Simulation summary

| compound | space group | case | experiment | functional | remark | highest optical phonon frequency at Γ [1/cm] |
|---|---|---|---|---|---|---|
| Be2Zn3Se4Te | R3m | -2% biaxial strain in the (11-20) plane | - | DFT (PBEsol) | without LO-TO splitting | 561 |
| In5Al2Sb7 | I-4m2 | - | - | PET-OMat-S (machine-learned potential) | without LO-TO splitting | 295 |
| lead dioxide (PbO2) | I4/m, no. 87 | -1.5% [110] uniaxial strain | unstrained PbO2 (P42/mnm): highest zone-centre phonon = 653 cm⁻¹ (Raman) | DFT (PBEsol) | without LO-TO splitting | 605 |
| V4C3O | Cmmm | - | - | DFT (PBEsol) | without LO-TO splitting | 819 |
| discandium carbide (Sc2C) | P-3m1, no. 164 | - | - | optPBE-vdW | without LO-TO splitting | 453 |
| MnSn | P213 | - | - | DFT (PBEsol) | without LO-TO splitting | 247 |
| Na2LiGaF6 | Fm-3m, no. 225 | - | - | DFT (PBEsol) | without LO-TO splitting | 574 |
| OsPdAs | F-43m, no. 216 | - | - | PBEsol+SOC | without LO-TO splitting | 243 |
| Mg2Ni3As | R-3m, no. 166 | - | - | r2SCAN meta-GGA | without LO-TO splitting | 351 |
| Ti3Ga5 | Pmmm, no. 47 | - | - | r2SCAN meta-GGA | without LO-TO splitting | 310 |
| ScAgSe2 | P-3m1, no. 164 | - | - | PET-OMAD-S (machine-learned potential) | without LO-TO splitting | 263 |
| ordered InP0.5Sb0.5 | I-42d, no. 122 | - | - | DFT (PBEsol) | without LO-TO splitting | 307 |
| HfZr2Rh6Ga3 | Immm, no. 71 | - | - | SevenNet-0 (machine-learned potential) | without LO-TO splitting | 182 |
| YCo2P2 | I4/mmm, no. 139 | -2.4% equibiaxial strain in (100) | - | r2SCAN meta-GGA | without LO-TO splitting | 430 |
| Hf2VMo2 | R-3m, no. 166 | - | - | PET-MAD-S 1.6 (machine-learned potential) | without LO-TO splitting | 235 |
| Ca2YZn3 | P4/mmm, no. 123 | - | - | PET-MAD-S 1.6 (machine-learned potential) | without LO-TO splitting | 175 |
| La2O2Se | I4/mmm | -1% biaxial strain in the (001) plane | - | DFT (PBEsol) | without LO-TO splitting | 463 |
| hafnium disulfide (HfS2) | Pca2_1, no. 29 | - | HfS2 (P-3m1): highest zone-centre phonon = 338 cm⁻¹ (Raman at room temperature) | PBEsol0 | without LO-TO splitting | 393 |
| Hf2TaC2 | R-3m, no. 166 | - | - | DFT (PBEsol) | without LO-TO splitting | 638 |
| nickel monosilicide (NiSi) | P2_13, no. 198 | lattice parameters set to NiGe values | NiSi (Pnma): highest zone-centre phonon = 398 cm⁻¹ (film, Raman scattering at room temperature) | PET-OMAD-S (machine-learned potential) | without LO-TO splitting | 300 |
| Cs2ZnCl2Br2 | I4/mmm, no. 139 | - | - | r2SCAN+D3(BJ) | without LO-TO splitting | 177 |
| LiAgCdSiSe3Te | P1, no. 1 | - | - | HSE06 hybrid DFT | without LO-TO splitting | 423 |
| ordered In0.4Al0.6N | R3m, no. 160 | - | - | DFT (PBEsol) | without LO-TO splitting | 820 |
| MgPb2SnSe4 | C2/m, no. 12 | at 3 GPa | - | PET-OMat-S (machine-learned potential) | without LO-TO splitting | 207 |
| BaNbP2O8 | C2/m, no. 12 | - | - | SevenNet-0 (machine-learned potential) | without LO-TO splitting | 1062 |
| Zn2AlBiO6 | R3, no. 146 | - | - | DFT (PBEsol) | without LO-TO splitting | 629 |
| vanadium monoselenide (VSe) | P6_3/mmc, no. 194 | - | - | MACE-MPA-0 (machine-learned potential) | not the ground state; without LO-TO splitting | 205 |
| cubic tin telluride | - | -2.25% [001] uniaxial strain | unstrained SnTe (rock salt, Fm-3m): zone-centre TO phonon = 3.2 meV, or 25.8 cm⁻¹ (4 K) | PET-MAD-S 1.6 (machine-learned potential) | without LO-TO splitting | 45 |
| ReMoS3Te | P3m1, no. 156 | at 6 GPa | - | r2SCAN+D3(BJ) | without LO-TO splitting | 473 |
| Ti3Au | P4/mmm, no. 123 | +1% equibiaxial strain in (001) | - | PET-OMAD-S (machine-learned potential) | without LO-TO splitting | 268 |
| In2Al2AsBi3 | R3m, no. 160 | - | - | r2SCAN meta-GGA | without LO-TO splitting | 341 |
| HfPt2Ag | I4/mmm, no. 139 | - | - | DFT (PBEsol) | without LO-TO splitting | 175 |